Simulation summary

SiO2 [P6222], +1.6% biaxial strain in the (11-20) plane by PBE → strain normal to the (11-20) plane -1.616 %
MoTiS4 [Cmmm] by PET-OMAD-S (machine-learned potential) → bulk modulus 103 GPa
La2ScInO6 [Fm-3m] by PBE → theoretical smallest direct gap 2.741 eV
NaS [Fm-3m], at 6 GPa by PBE → volume 19.6 Å³ per atom; vs lab value: NaS (R-3m) at ambient pressure: volume 26.23 Å³/atom (diffraction)
Cd3MnTe4 [Pmm2], +4.5% biaxial strain in the (001) plane by LDA → electron effective mass 0.09 electron masses
Pb3C2Ge [Imm2] by r²SCAN+rVV10 (remark: doubtful: it includes the strain energy of another functional's geometry) → formation energy 1.12 eV per atom
ordered In0.5Sc0.5N [P3m1], -2% uniaxial strain along [1-100] by rev-vdW-DF2 → electron effective mass 0.20 electron masses
MnNbGe2 [P21] by PET-OMat-S (machine-learned potential) (remark: without LO-TO splitting) → highest zone-center phonon 277 cm⁻¹
HgAl5 [P-6m2] by r2SCAN → volume 17.6 Å³ per atom
H2NiO2 [P-3m1] by vdW-DF-C09 → volume 7.2 Å³ per atom; vs lab value: volume 7.80 Å³/atom (293 K, diffraction)
Zr2V3Pb3Si [P-62m] by PBE → volume 19.8 Å³ per atom
ordered In0.25Al0.75As [P-43m], +2.25% uniaxial strain along [001] by RPBE → electron effective mass 0.08 electron masses
Ta3Ge4Si2 [C222], +1% uniaxial strain along [001] by PBE → density of states within about 0.2 eV of the Fermi level 0.378 states/eV per atom
yttrium orthoaluminate [Imma] by SevenNet-0+D3(BJ) (machine-learned potential) → elastic Debye temperature 628.3 K
CsGeI2Br [Pmmm], -0.8% biaxial strain in the (001) plane by PBEsol → energy relative to the unstrained cell 0.777 meV/atom, mean in-plane stress, positive in tension -0.377 GPa
magnesium silicon nitride [R-3m] by CHGNet 0.3.0 (machine-learned potential) → energy relative to the Pna21 structure 316.4 meV/atom
La4PdZnO8 [C2/m] by r2SCAN (remark: doubtful) → electron effective mass 0.62 electron masses
CuPt-ordered Ga0.5Al0.5As, -1.5% uniaxial strain along [0001] by PET-OMat-S+D3(BJ) (machine-learned potential) → volume 22.7 Å³ per atom
TiSiC2 [R3m], -0.8% uniaxial strain along [0001] by PBEsol → volume 11.5 Å³ per atom
AuCu3-type lanthanum tristannide by PBE+SOC → mean Fermi velocity 5.477 10⁵ m/s
tetragonal Ruddlesden-Popper Sr3Hf2O7, +2.4% uniaxial strain along [110] by PBE → hole mass (harmonic mean over directions) 1.443 m_e, energy relative to the unstrained cell 4.774 meV/atom, uniaxial stress, positive in tension 4.406 GPa
VZrC2 [P4/mmm] by PBE → density of states within about 0.2 eV of the Fermi level 0.495 states/eV per atom, mean Fermi velocity 3.916 10⁵ m/s, shear modulus (Hill average) 170.7 GPa, Young's modulus (Hill average) 414.4 GPa, elastic constant C11 460.1 GPa, elastic constant C12 148.7 GPa
Bi2Te2Se, two-dimensional (2D) nanosheet, -1% biaxial strain in its plane by PBEsol → energy relative to the unstrained cell 1.600 meV/atom, mean in-plane stress, positive in tension -0.810 N/m
Ag5FBr4 [I4/mmm] by rev-vdW-DF2 (remark: doubtful: the gap is so narrow that the bands may be crossed or inverted) → theoretical smallest direct gap 0.940 eV